| formula | space group | case | method | remark | result | experiment |
|---|---|---|---|---|---|---|
| CoNi5Cu2Al8 | No. 65 | - | GGA-PBEsol | - | E_form -0.6 eV atom⁻¹ | - |
| germania | No. 46 | - | GGA-PBEsol | - | computed Eg^dir 3.783 eV | GeO2 (rutile, P42/mnm): band gap 4.68 eV (10 K, optical absorption) |
| ilmenite-type manganese metagermanate | - | - | mBJ | - | maximum local spin moment 4.525 μ_B | ordered moment 4.6 μB (for Mn, at 4.2 K, by neutron diffraction, on a powder) |
| ordered Zr0.5Hf0.5GeSi | No. 5 | under uniaxial strain of -2.25% in the [001] direction | GGA-PBEsol | - | DOS within ~0.2 eV of EF 0.307 states/eV per atom; E_strain 8.102 meV atom⁻¹; σ_uniaxial (tensile > 0) -6.751 GPa | - |
| NbNiAl2 | I-4m2 | +1.5% biaxial strain in the (001) plane | MACE-MPA-0 (machine-learned potential) | without LO-TO splitting | top zone-centre optical mode 329 1/cm | - |
| anatase hafnia | No. 141 | biaxial ε∥ = -2%, (001) plane | DFT-LDA | - | computed Eg^dir 4.719 eV | unstrained HfO2 (phase not stated): smallest direct gap 5.9 eV |
| gallium(II) sulfide | - | 2D sheet, +2.4% in-plane biaxial strain | WC | without LO-TO splitting | top zone-centre optical mode 349 1/cm | - |
| cadmium(II) fluoride | No. 136 | - | PBE+U | - | static εr 7 | CdF2 (fluorite, Fm-3m): static permittivity 8.49 (298 K) |
| fcc palladium | - | - | GGA-PBEsol | doubtful | K0 207 GPa | bulk modulus 182 GPa (293 K) |
| AlBN2 | No. 160 | biaxial ε∥ = +2%, (0001) plane | GGA-PBEsol | - | CBM effective mass 0.42 m0 | - |
| In2TeS | Fmmm | +3% biaxial strain in the (010) plane, other dimensions held | SevenNet-l3i5 (machine-learned potential) | - | E_strain 7.433 meV atom⁻¹; direction-averaged in-plane stress σip (positive for tension) 1.187 GPa | - |
| ordered W0.75Mo0.25O3 | No. 75 | biaxial ε∥ = -1.2%, (100) plane | GGA-PBEsol | doubtful | harmonic average of the effective mass of holes over crystal directions 1.784 m0 | - |
| ordered Al0.75In0.25N | No. 221 | at 3 gigapascals | GGA-PBE | doubtful | harmonic average of the effective mass of holes over crystal directions 0.414 m0 | - |
| GaVGe2 | No. 160 | - | DFT-LDA | doubtful: it includes the strain energy of another functional's geometry | E_form 0.2 eV atom⁻¹ | - |
| K2NiF4-type strontium orthostannate | No. 139 | biaxial ε∥ = +2.4%, (100) plane | SevenNet-0 (machine-learned potential) | - | V/N 16 Å^3/atom | - |
| tin ditelluride | No. 227 | - | SCAN | - | V/N 33 Å^3/atom | - |
| BaLu2Co2O7 | No. 12 | - | PBE+U | - | magnetization M 0.3 Bohr magnetons per atom | - |
| Ge2InGaTe5 | No. 156 | - | rev-vdW-DF2 | - | V/N 28 Å^3/atom | - |
| Sc2Se2Te | - | sheet, +0.75% biaxial strain in its plane | HSE03 | doubtful | ionization potential (IP) 5.8 eV | - |
| Li2ZnGe | No. 216 | - | WC | doubtful | DOS within ~0.2 eV of EF 0.040 states/eV per atom | - |
| cubic BaZrO3 | Pm-3m | - | SevenNet-0 (machine-learned potential) | - | V/N 15 Å^3/atom | volume 14.73 Å³/atom (diffraction) |
| HfSi3O8 | No. 12 | [010]–[100] shear strain: +1.5% | revTPSS | - | computed band gap 3.6 eV | - |
| SbTe2 | - | sheet | GGA-PBEsol | without LO-TO splitting | top zone-centre optical mode 194 1/cm | - |
| ordered In0.5Ga0.5Sb | No. 156 | - | r²SCAN | - | V/N 32 Å^3/atom | - |